Simulation summary

Li2MoF6 in P312, no. 149, -1.5% biaxial strain in the (0001) plane
functional: DFT (r2SCAN)
a-axis length: 4.984 Å
c: 4.532 Å
crystallographic density D_x: 3.811 g/cm^3
average nearest-neighbor distance ⟨d_NN⟩: 1.978 Å
shortest F–neighbor distance in the first coordination shell: 1.965 Å
longest F bond length in the first coordination shell: 2.054 Å

InGaAl3O8 in Cm
functional: mBEEF
remark: doubtful: the average over energy may be far from the value at the Fermi level itself, and can even change the other way
average DOS within approximately ±0.4 eV of the Fermi level: 0.427 states/eV per atom

NbHf2Te3SSe2 in Cm, no. 8
functional: HSE06+D3(BJ)
heat of formation: -1.1 eV/atom

RuNi7Si8 in Cm, no. 8
functional: PET-OMat-S (machine-learned potential)
polycrystalline shear modulus in the Voigt-Reuss-Hill approximation: 69.72 GPa
VRH Young's modulus: 183.9 GPa
polycrystalline Poisson's ratio ν (Hill average): 0.319
longitudinal acoustic velocity (polycrystalline average): 6.512 km s⁻¹
polycrystalline transverse sound velocity: 3.360 km s⁻¹
elastic Debye temperature θ_D: 484.2 K

Ag2CuIn in P4/mmm, no. 123
functional: DFT (r2SCAN)
volume: 17 Å³/atom

KRhCl6 in R-3, no. 148
functional: DFT (PBEsol)
volume: 23 Å³/atom

Ba6Se4S in C2/m, no. 12
functional: DFT (r2SCAN)
volume: 39 Å³/atom

CoPt2Pd3 in R32
functional: DFT (PBEsol)
volume: 14 Å³/atom

Nb5W4 in I4/mmm, no. 139, -0.5% biaxial strain in the (001) plane
functional: LAK
average DOS within approximately ±0.2 eV of the Fermi level: 0.787 states/eV per atom

L12 NbCo3 in Pm-3m, +1.6% uniaxial strain along [001]
functional: HSEsol
average DOS within approximately ±0.2 eV of the Fermi level: 0.388 states/eV per atom
mean magnitude of the group velocity on the Fermi surface: 5.123 10⁵ m/s

ordered Ca3Al0.5Ga0.5O in Fm-3m, no. 225
functional: PET-OMat-S (machine-learned potential)
volume: 22 Å³/atom

Hf2Fe2Ir2InGa in P-4m2
functional: DFT (r2SCAN)
volume: 15 Å³/atom

InCuFe2S4 in I-42m, no. 121, +1.5% biaxial strain in the (001) plane
functional: DFT (r2SCAN)
average DOS within approximately ±0.2 eV of the Fermi level: 0.256 states/eV per atom
largest local spin magnetic moment μ_spin: 3.105 μ_B

β-InSe in P63/mmc, +2% uniaxial strain along [0001], other dimensions held
functional: DD-r²SCANH
calculated band gap: 1.7 eV
measured: unstrained InSe (P63/mmc): band gap = 1.28 eV

RhSnTe in P2_1/c, no. 14
functional: PET-OMat-S (machine-learned potential)
remark: without LO-TO splitting
maximum zone-center phonon frequency (no LO-TO splitting): 221 cm⁻¹

Mg2Cu in P-3m1, no. 164
functional: WC
average DOS within approximately ±0.2 eV of the Fermi level: 0.364 states/eV per atom